Simulation summary

MACE-MPA-0 (machine-learned potential) run on ScYAl2N4 (space group Pm) finished: V/N = 13.1 Å³/atom
MACE-MPA-0 (machine-learned potential) run on Ga₂In₂SeTe₃ (space group Pmm2, orthorhombic), external pressure of 1.5 GPa finished: V/N = 26.6 Å³/atom
DFT (PBE) run on ordered K₀.₅Rb₀.₅Au (space group Fm3̄m, cubic), -2.4% biaxial strain parallel to (001) finished: min. optical phonon freq. at Γ (imag. as negative) = 30.66 cm⁻¹
r2SCAN meta-GGA run on Ga₃CuSm (space group I4̄m2, tetragonal) finished: density of states N(E) averaged over approximately EF ± 0.2 eV = 0.845 states/eV per atom, DOS spin polarization near EF = 63.19 %, highest spin magnetic moment among all atomic sites = 5.331 μB
DFT (PBEsol) run on zinc-blende gallium antimonide finished: G_VRH = 31.33 GPa, Young's modulus (Voigt–Reuss–Hill average) = 78.15 GPa, elastic constant C11 = 80.92 GPa, elastic constant C12 = 36.88 GPa, elastic constant C44 = 39.67 GPa, Voigt-Reuss-Hill Poisson ratio ν_VRH = 0.247; vs experiment: shear modulus = 34 GPa (polycrystal, 298 K), Young's modulus = 76 GPa (sphalerite), C11 = 88.3 GPa (zincblende, 300 K), C12 = 40.27 GPa (zinc blende, 300 K), C44 = 43.3 GPa (single crystal, 298 K, adiabatic), Poisson's ratio = 0.248 (isotropic average of measured elastic constants)
r2SCAN meta-GGA run on BiNaCs₂I₆ (space group Fm3̄m, cubic), -0.75% biaxial strain parallel to (111) finished: a = 12.33 Å, ρ = 4.464 g/cc, mean nearest-neighbour distance = 3.320 Å, smallest first-neighbour distance of bismuth = 3.060 Å, longest Bi–X distance (X = first-shell neighbor) = 3.060 Å, εzz (z normal to the (111) plane) = 0.735 %
r2SCAN+rVV10 run on copper (space group Fm3̄m, cubic) finished: density of states N(E) averaged over approximately EF ± 0.2 eV = 0.282 states/eV per atom, average Fermi velocity = 11.53 10⁵ m/s, G_VRH = 60.06 GPa, Young's modulus (Voigt–Reuss–Hill average) = 161.5 GPa, elastic constant C11 = 211.9 GPa, elastic constant C12 = 153.8 GPa; vs experiment: shear modulus = 44.1 GPa (fcc, polycrystal, annealed bar), Young's modulus = 130 GPa (soft), C11 = 170 GPa (fcc, single crystal, listed beside 0 K calculations), C12 = 121.4 GPa (A1, single crystal, 298 K, adiabatic)
DFT (PBE) run on NiAuSe₂ (space group Amm2, orthorhombic), external pressure of 6 GPa (remark: doubtful: it relaxed to a cell whose proportions differ from the given one's by over 8%) finished: V/N = 19.9 Å³/atom
DFT (PBEsol) run on ScCo6InN2 (space group P4/mmm), -2% biaxial strain in the (001) plane finished: V/N = 10.6 Å³/atom
PET-OMat-S (machine-learned potential) run on MgSnN2 (space group P3m1) finished: elastic constant C44 = 50.10 GPa, Voigt-Reuss-Hill Poisson ratio ν_VRH = 0.273, polycrystalline longitudinal sound velocity = 6.228 km/s, polycrystalline shear wave velocity = 3.482 km/s, ΘD (elastic) = 473.7 K
PET-OMAD-S+D3(BJ) (machine-learned potential) run on ordered GeS₁.₅Se₀.₅ (space group P3m1, trigonal) finished: ΔEf = -0.37 eV atom⁻¹
DFT-LDA run on GaScYN₃ (space group P3m1, trigonal) finished: CBM effective mass = 0.34 m_0
MACE-MPA-0 (machine-learned potential) run on Li₄TeO₅ (space group P1̄, triclinic), -1.5% biaxial strain parallel to (010) finished: E_strain = 2.605 meV per atom, average in-plane normal stress (+ tensile, − compressive) = -2.959 GPa
DFT (PBEsol) run on ZrCo3B2 (space group P6/mmm), -1% uniaxial strain along [11-20] finished: c lattice constant = 3.022 Å, ρ = 8.023 g/cc, mean nearest-neighbour distance = 2.165 Å, smallest first-neighbour distance of boron = 2.045 Å, longest B–X distance (X = first-shell neighbor) = 2.051 Å, avg. transverse strain εT = 0.315 %; vs experiment: unstrained ZrCo3B2 (P6/mmm): a = 4.863, c = 3.043 Å (diffraction)
DFT (PBEsol) run on wurtzite beryllium telluride, -2.25% biaxial strain parallel to (0001) finished: min. optical phonon freq. at Γ (imag. as negative) = 65.38 cm⁻¹, ε∞ (isotropic average) = 7.601; vs experiment: unstrained BeTe (zinc blende, F-43m): electronic permittivity = 7 (298 K, infrared reflection)
HSE06@PBE run on GaAlO₃ (space group R3̄, rhombohedral), -3% biaxial strain parallel to (0001) finished: calculated band gap Eg = 6.37 eV; vs experiment: GaAlO3 (alloy, R-3c): band gap = 6.45 eV (film, XPS energy-loss onset)